First-principles data

Task: estimate the DFT-PBE result for a 2D sheet of HfSTe (both in-plane lattice constants changed by -1.2%).
Answer: lowest zone-center optical phonon frequency (negative if imaginary) 86.79 cm-1

Q: What does PBE+D3 give for Li7Au2N3 (R-3m) (remark: doubtful: the gap is so narrow that the bands may be inverted)?
A: The m_e* is 0.16 m_e.

Task: estimate the DFT-PBE result for FeTaO4 (P21/c).
Answer: ΔE_f -2.1 eV per atom

Q: What does DFT-PBEsol give for the Mn-Co-Ni compound MnCoNi₆ (Pmm2, No. 25)?
A: The unit-cell edge length a is 4.009 Å, the lattice constant b is 4.935 Å, the c-axis lattice parameter is 4.288 Å, the ρ_calc is 9.122 g/cm³ and the mean NN distance is 2.439 Å.

Q: What does DFT-PBE give for Sr₂OBr₂ (Cmmm, No. 65)?
A: The ρ_calc is 4.247 g/cm³, the mean NN distance is 2.819 Å, the unit-cell edge length a is 5.565 Å, the lattice constant b is 13.75 Å, the c-axis lattice parameter is 3.587 Å and the avg. NN distance at the Sr site (2 neighbors) is 2.448 Å.

Q: What does DFT-PBE give for zirconium vanadium palladium silicide (Zr₂VPd₃Si₃) (Amm2, No. 38)?
A: The ρ_calc is 7.415 g/cm³, the mean NN distance is 2.531 Å, the unit-cell edge length a is 3.898 Å, the lattice constant b is 11.06 Å, the c-axis lattice parameter is 6.614 Å and the avg. NN distance at the Pd site (12 neighbors) is 2.819 Å.

Task: estimate the DFT-PBE result for Pt₂Ni₆GeSi₇ (Pm, No. 6) (under 10 GPa pressure).
Answer: near-Fermi-level density of states (DOS, window half-width ≈ 0.4 eV) 0.282 states/eV per atom

Q: What does DFT-PBE give for a 2D sheet of SnCdSSe?
A: The IP is 4.7 eV.

Q: What does MACE-MPA-0 (machine-learned potential) give for magnesium cadmium zinc selenide (MgCdZn₂Se₄) (Cm, No. 8)?
A: The modulus of rigidity (Hill average) is 18.91 GPa and the isotropic Young's modulus in the Voigt–Reuss–Hill (VRH) scheme is 50.12 GPa.

Q: What does PET-OMat-S (machine-learned potential) give for Mn2PtNi9 (P4/mmm)?
A: The average volume per atom is 12 Å³ per atom.

Q: What does PBE+D3(BJ) give for AlPS₄ (P-42c, No. 112)?
A: The average volume per atom is 23 Å³ per atom.
As measured, AlPS4 (P222) has a volume of 23.99 Å³/atom (diffraction).

Task: estimate the PET-OMAD-S (machine-learned potential) result for clausthalite (PbSe).
Answer: average volume per atom 28 Å³ per atom
In the lab, PbSe (Fm-3m) shows a volume of 28.45 Å³/atom (120 K, diffraction).

Q: What does DFT-PBE give for TaNb2C3 (C2/m) (C2/m order)?
A: The near-Fermi-level density of states (DOS, window half-width ≈ 0.4 eV) is 0.355 states/eV per atom and the energy relative to the Immm ordering is 0.488 meV/atom.

Q: What does DFT-PBEsol give for Ga5Al3P4As4 (P1) (on the lattice of In5Al3P4As4)?
A: The lowest zone-center optical phonon frequency (negative if imaginary) is 66.67 cm-1.

Task: estimate the DFT-PBE result for the Ta-Al compound Ta₃Al₅ (Pmmm, No. 47).
Answer: near-Fermi-level density of states (DOS, window half-width ≈ 0.2 eV) 0.504 states/eV per atom

Task: estimate the SevenNet-l3i5 (machine-learned potential) result for the Pt-Co-Cu compound PtCoCu₂ (R3m, No. 160).
Answer: B_0 178 GPa

Task: estimate the revTPSS result for CoPtAl2 (P4/mmm) (remark: doubtful: it includes the strain energy of another functional's geometry).
Answer: ΔE_f -0.8 eV per atom

Task: estimate the rSCAN result for InGaN2 (P63mc) (at 6 GPa).
Answer: theoretical bandgap energy 0.8 eV
Experimentally, In0.5Ga0.5N (alloy, wurtzite, P63mc) has a band gap of 1.75 eV (film, 295 K, optical absorption).

Q: What does DFT-PBEsol give for cadmium copper oxide (CdCu₃O₄) (Pm, No. 6) ((001)-plane biaxial strain: +2.4%)?
A: The theoretical bandgap energy is 0.0 eV.

Task: estimate the PET-OMat-S (machine-learned potential) result for ordered Sc₀.₈₇₅Ga₀.₁₂₅N (C2/m, No. 12).
Answer: average volume per atom 11 Å³ per atom

Q: What does PBE+D3(BJ) give for HfWS₂Se₂ (P3m1, No. 156)?
A: The average volume per atom is 21 Å³ per atom.

Task: estimate the DFT-PBEsol result for Ta3Mo2CrN6 (P3m1) (+1% biaxial strain in the (0001) plane, other dimensions held).
Answer: mean NN distance 2.162 Å, minimum first-shell coordination distance d_min of Ta 2.193 Å and distance from Ta to its farthest first-shell neighbor 2.223 Å

Task: estimate the r2SCAN+rVV10 result for ordered Ge₀.₁₂₅Si₀.₈₇₅C (R3m, No. 160) (+1.6% (0001) biaxial strain, out-of-plane dimension fixed).
Answer: theoretical bandgap energy 1.8 eV

Q: What does DFT-PBEsol give for the Mg-Cu-Zn compound MgCuZn₂ (Fm-3m, No. 225)?
A: The near-Fermi-level density of states (DOS, window half-width ≈ 0.2 eV) is 0.232 states/eV per atom and the mean Fermi velocity ⟨v_F⟩ is 12.37 10⁵ m/s.

Task: estimate the optB88-vdW result for 2H-WSe₂ (-3.6% strain along [0001], no Poisson relaxation).
Answer: E(ε) − E(0) 5.011 meV/atom and uniaxial normal stress (compression negative) -2.276 GPa

Q: What does DFT-PBE give for Ga4P3As (Amm2) (at 6 GPa) (remark: without LO-TO splitting)?
A: The highest Γ-point phonon frequency is 376 cm-1.

Q: What does PW91 give for lithium titanium tungsten oxide (Li₂TiWO₆) (R3, No. 146)?
A: The directionally averaged hole effective mass (harmonic mean) is 1.862 m_e, the modulus of rigidity (Hill average) is 45.71 GPa, the isotropic Young's modulus in the Voigt–Reuss–Hill (VRH) scheme is 116.7 GPa, the C11 is 220.4 GPa and the C12 is 95.88 GPa.

Q: What does DFT (LDA) give for Sr2TiSnO6 (I4/m) (+0.75% uniaxial strain along [001])?
A: The average volume per atom is 12 Å³ per atom.

Task: estimate the DFT-PBE result for YSc6InN8 (C2/m) (at 12 GPa).
Answer: distance from Sc to its farthest first-shell neighbor 2.284 Å and volume change -5.549 %

Q: What does DFT (LDA) give for rhombohedral KAsF₆ (R-3, No. 148)?
A: The modulus of rigidity (Hill average) is 19.01 GPa, the isotropic Young's modulus in the Voigt–Reuss–Hill (VRH) scheme is 48.63 GPa, the C11 is 67.83 GPa, the C12 is 24.25 GPa and the C13 is 15.72 GPa.

Q: What does DFT-PBE give for Ti3MoSi3Ge (Pm)?
A: The average volume per atom is 15 Å³ per atom.

Task: estimate the DFT-r2SCAN result for HfGe₂Si₃N₈ (C2, No. 5) ((001)-plane biaxial strain: -3%).
Answer: average volume per atom 10 Å³ per atom